## LaBiO2Se (P21/m, No. 11), (010) surface plane, 4.1 Å film
PBEsol+D3 results
calculated electronic band gap: 2.52 eV

## AuSbTe (C2/c)
vdW-DF2 results
calculated electronic band gap: 0.38 eV

## Ru2Co (P-6m2, No. 187)
HSE06 hybrid DFT results
calculated electronic band gap: 0.00 eV

## BaZrN2 (P4/nmm)
HSE06 hybrid DFT results
calculated electronic band gap: 2.11 eV
experimental value: band gap 1.97 eV (polycrystal, optical absorption edge)

## CoAsTe (P213, No. 198), (001) surface plane, 5.9 Å film
HISS results
calculated electronic band gap: 1.38 eV

## Fe5CoNi4 (P4/mmm, No. 123)
r2SCAN+rVV10 results
calculated electronic band gap: 0.00 eV

## Cs4AlGa3H8 (Cm, No. 8)
HSE06 hybrid DFT results
calculated electronic band gap: 1.55 eV

## CaRhBi2 (P4/nmm), (100) surface, 9.0 Å film
HSE06 hybrid DFT results
calculated electronic band gap: 0.00 eV

## V2WSi6 (C222, No. 21), (001) surface plane, 6.4 Å film
PBEsol+DMFT results
calculated electronic band gap: 0.00 eV

## V2Co2Au (P4/mbm, No. 127), (100) surface plane, 10.2 Å film
HSE06 hybrid DFT results
calculated electronic band gap: 0.00 eV

## Hf2Pt12AlGa (I4/mmm, No. 139)
TM results
calculated electronic band gap: 0.00 eV

## SnGe2 (I-4m2, No. 119), (100) surface plane, 8.4 Å film, hydrogen-capped
DFT-LDA results
calculated electronic band gap: 0.36 eV